γ''-NbNi3 (I4/mmm) was studied in r2SCAN meta-GGA, where its atomic volume equals 12 Å³/atom. Measurements on NbNi3 (I4/mmm) find a volume of 12.14 Å³/atom (diffraction).
tetragonal LiYO2 was studied in r2SCAN meta-GGA, where its computed smallest direct gap equals 5.03 eV.
Within r2SCAN meta-GGA, O2 V1 (Pbcn) is found to have a D_calc of 4.74 g/cc, an energy relative to competing phases of -3 meV/atom, a cohesive energy Ec of 6.06 eV per atom and a density of states at the Fermi level of 0.14 per eV per atom. Experimentally, O2 V1 (monoclinic, P21/c) has a cohesive energy of 5.9241 eV per atom (0 K). Experimentally, O2 V1 (monoclinic, P21/c) has a density of 4.65 g/cm³ (X-ray density).
Ge1 Ir4 Sc9 (P63/mmc) was studied in r2SCAN meta-GGA (remark: the magnetic order is undecided), where its maximum on-site magnetic moment equals 0.15 μB, its magnetisation μ0M equals 0.07 T and its absolute value of the spin polarization at EF equals 6 %.
Within LAK, ordered Cs0.5RbNa1.5P (P3m1) is found to have an atomic volume of 34 Å³/atom.
Within optB86b-vdW, TlOCl (P4/nmm) is found to have a computed band gap of 0.0 eV.
Within the learned potential PET-OMATPES, at its own relaxed structure and not DFT's, Bi1 Cr1 O3 (P1) is found to have a MLIP-relaxed volume of 15.22 Å³/atom, a ML-potential energy of formation for structures optimised with the same potential of -1.664 eV per atom and a MLIP energy above competing phases (MLIP-relaxed structures) of 226 meV/atom. As measured, Bi1 Cr1 O3 (C2/c) has a volume of 11.77 Å³/atom (80 K, diffraction).
Within HSE06 hybrid DFT, Ca1 F8 Sc2 (C2/m) is found to have a computed band gap of 8.1 eV.
B2 Re1 V1 (Amm2) was studied in r2SCAN meta-GGA, where its shear modulus G equals 219.8 GPa and its elastic modulus (E) equals 543 GPa.
Br3 Ce1 (P63/m) was studied in r²SCAN+U, where its bulk elastic modulus equals 29 GPa.
Within DFT (PBE), Al1 Cs1 Mo2 O8 (P-3m1) is found to have a formation enthalpy of -2.3 eV per atom.
Within DFT (PBE), Cr3 P1 (I-4) (NM calculation) is found to have an atomic volume of 12 Å³/atom.
Within r2SCAN meta-GGA, Bi1 Na1 Pb1 Te3 (Cm) is found to have a D_calc of 6.72 g/cc, an energy relative to competing phases of 16 meV/atom and a cohesive energy Ec of 2.75 eV per atom.
Fe1 K2 O4 (C2/m) was studied in r2SCAN meta-GGA, where its atomic volume equals 16 Å³/atom.
Within r2SCAN meta-GGA, Cs2 Hg3 O10 Te2 (P-1) is found to have a computed band gap of 1.8 eV.
Within r2SCAN meta-GGA, C2 Fe1 K1 O6 (Pa-3) is found to have a formation enthalpy of -1.6 eV per atom.
Within r2SCAN meta-GGA, O3 Sb2 (Pccn) is found to have a formation enthalpy of -1.4 eV per atom. Experimentally, it has a formation enthalpy of -165.4 kcal/mol (orthorhombic).
Within r²SCAN+U, Li3 Ni4 O8 (C2/m) (remark: the magnetic order is undecided) is found to have a maximum on-site magnetic moment of 0.98 μB and an energy gain of the FM state over the most stable alternative spin configuration of -6 meV per magnetic atom.
Sb1 Se2 Tl1 (P21/m) was studied in r²SCAN+rVV10, where its atomic volume equals 28 Å³/atom. Experimentally, Sb1 Se2 Tl1 (Cmmm) has a volume of 28.21 Å³/atom (diffraction).
Cs9 F9 Mn2 O2 (I4/mmm) was studied in r²SCAN+U, where its atomic volume equals 24 Å³/atom.
Within r²SCAN+rVV10, B3 Cl1 O4 (P21) (NM calculation) is found to have an atomic volume of 13 Å³/atom.
Within GW (G₀W₀@HSE06), half-Heusler TiPtSn (F-43m) (start: HSE06) is found to have a computed band gap of 1.2 eV.
Within PBEsol+DMFT at 600 K, TiSeI (P3m1) (double counting: following, kelvin: 600) is found to have a proportion of states on the magnetic ions at the poorer edge of the DMFT band gap, defined as 0 if the gap is absent or set by a broad band of 0.0 %.
As1 I3 Rb6 (R-3c) was studied in r²SCAN+rVV10, where its atomic volume equals 47 Å³/atom.